Simulation summary

formula & space group & system & measured & method & cell volume per atom [Å3/atom] \\
\hline
niobium nitride NbN & Fm$\bar{3}$m, #225 & - & volume = 10.47 Å³/atom (diffraction) & AM05 & 10.7 \\
cubic BaTiO$_3$ & - & +1.6% biaxial strain in the (001) plane & unstrained BaTiO3 (Pm-3m): volume = 12.87 Å³/atom (diffraction) & rigid-ion Morse (force field) & 13.0 \\